Simulation summary

Q: What does SevenNet-l3i5 (machine-learned potential) give for Ag5Ti in Cmmm?
A: The softest optical mode frequency at q = 0 (negative if unstable) is 88.76 cm^-1.

Task: estimate the LDA result for Ga2Au4FeMn in P4/mmm.
Answer: ΔEf 0.05 eV atom⁻¹

Task: estimate the SevenNet-0+D3(BJ) (machine-learned potential) result for Sr2Ca2AsBiO in I4mm.
Answer: elastic stiffness coefficient c44 14.67 GPa, ν (Hill average) 0.314, polycrystalline longitudinal sound velocity 3.699 km s⁻¹, isotropic aggregate VS 1.925 km s⁻¹ and Debye temperature ΘD from the average sound velocity 215.4 K

Task: estimate the MS-B86bl result for Ni3Ca2 in P-3m1 (in the Sr2Ni3 lattice).
Answer: calculated energy gap 0.00 eV

Task: estimate the LDA+SOC result for Mn2YB2 in I4/mmm.
Answer: density of states within about 0.2 eV of the Fermi energy 0.761 states/eV per atom, maximum spin magnetic moment on a single atom 0.764 Bohr magnetons and largest magnitude of the atomic orbital moment μL 0.019 Bohr magnetons

Q: What does r2SCAN-L give for Pd6ScTe in P4/mmm?
A: The ΔEf is -0.49 eV atom⁻¹.

Task: estimate the PET-OMat-S (machine-learned potential) result for Co4Cu5Ni in P2/m (+0.8% uniaxial strain along [100]).
Answer: mean atomic volume 11.4 Å³ per atom

Task: estimate the LDA result for GaB3N4 in Imm2 (at 4 GPa).
Answer: calculated energy gap 0.99 eV

Task: estimate the WC result for CuMnGaS3 in P1 (spins 90° spiral).
Answer: maximum spin magnetic moment on a single atom 4.273 Bohr magnetons and energy relative to the ferromagnetically initialized state -10.43 meV per Mn atom

Q: What does SCAN+rVV10 give for PtCsFrH2 in I4mm?
A: The energy relative to the ordered P4/mmm structure is -0.273 meV atom⁻¹.

Q: What does GGA-PBEsol give for Mn2NbTi in P4/mmm (in the HfNbMn2 lattice)?
A: The density of states within about 0.2 eV of the Fermi energy is 0.745 states/eV per atom, the spin polarization near EF is -24.14 % and the maximum spin magnetic moment on a single atom is 0.465 Bohr magnetons.

Task: estimate the HSE result for Pb4SSeTe2 in Pmm2.
Answer: mean atomic volume 31.3 Å³ per atom

Q: What does r²SCAN give for HgK2SiSSe3 in Cm?
A: The me* is 0.21 mₑ.

Task: estimate the MACE-MPA-0 (machine-learned potential) result for USbTe in P4/nmm.
Answer: elastic stiffness coefficient c44 35.03 GPa and ν (Hill average) 0.273

Q: What does LDA give for Ir2USi2 in P4/nmm (remark: not the ground state)?
A: The density of states within about 0.2 eV of the Fermi energy is 1.541 states/eV per atom, the spin polarization near EF is 70.56 % and the maximum spin magnetic moment on a single atom is 0.930 Bohr magnetons.
Measurements on Ir2USi2 (P4/nmm) find an ordered moment of 0.1 μB (for U, neutron diffraction).

Task: estimate the WC result for TiC in P63/mmc.
Answer: density of states within about 0.2 eV of the Fermi energy 0.260 states/eV per atom and avg. Fermi velocity vF 4.306 10⁵ m/s

Q: What does r²SCAN give for GaCo3Mg2 in R-3m?
A: The B0 is 117 GPa.

Q: What does rSCAN give for Pb4BeSSe4 in I4/m?
A: The calculated energy gap is 0.98 eV.

Task: estimate the r²SCAN result for ReUB3 in P6_3/mmc ((0001)-plane biaxial strain: +3.6%, cell clamped out of plane).
Answer: density of states within about 0.2 eV of the Fermi energy 0.812 states/eV per atom, E_strained − E_unstrained 59.33 meV atom⁻¹ and average in-plane stress (σxx + σyy)/2 (tensile > 0) 21.28 GPa

Q: What does WC give for Ni5Co in C2/m?
A: The net magnetic moment μ is 0.79 μ_B/atom.

Task: estimate the HSE result for SnMgAs2 in Cm (remark: doubtful: it includes the strain energy of another functional's geometry).
Answer: ΔEf -0.34 eV atom⁻¹

Q: What does r²SCAN give for ReNbS3Se in P3m1 (remark: doubtful: it includes the strain energy of another functional's geometry)?
A: The ΔEf is -0.66 eV atom⁻¹.

Task: estimate the AM05 result for BaZrO3 in I4/mcm.
Answer: me* 0.52 mₑ

Task: estimate the HSE12s result for Zn3Hg3SSe5 in P3m1 (ε_biax = +1.2% in the (0001) plane).
Answer: calculated energy gap 0.69 eV

Task: estimate the r2SCAN+rVV10 result for RuNb3 in Pm-3n (under uniaxial strain of +1% in the [111] direction).
Answer: mean atomic volume 16.9 Å³ per atom

Q: What does GGA-PBEsol give for FeCrTa2 in Pm-3m (remark: doubtful)?
A: The net magnetic moment μ is 0.03 μ_B/atom.

Task: estimate the SCAN+rVV10 result for FeMnGe in Pmmn (ε_biax = +1.6% in the (001) plane).
Answer: density of states within about 0.2 eV of the Fermi energy 0.446 states/eV per atom, spin polarization near EF -36.88 % and maximum spin magnetic moment on a single atom 3.195 Bohr magnetons

Task: estimate the r2SCAN+D3(BJ) result for Sn3CdMg2O6 in Cm (strained +4.5% in shear between [100] and [010]).
Answer: E_strained − E_unstrained 0.864 meV atom⁻¹ and τ_shear 0.368 GPa

Task: estimate the r2SCAN+D4 result for C6H8B2O4 in P-1 (ε_biax = +1.2% in the (010) plane).
Answer: calculated energy gap 3.66 eV

Task: estimate the GGA-PBEsol result for ordered Sc0.5Ga0.25Al0.25N in I-4 (under uniaxial strain of +3% in the [110] direction).
Answer: static dielectric constant 12.0

Task: estimate the LDA result for monoclinic tantalum ditelluride in C2/m (ε_biax = +3% in the (100) plane).
Answer: calculated energy gap 0.00 eV
Experiment gives unstrained TaTe2 (C2/m) a band gap of 0 eV (metallic, no gap).

Task: estimate the WC result for Pd3Mn2 in I4/mmm (parallel spins).
Answer: net magnetic moment μ 1.78 μ_B/atom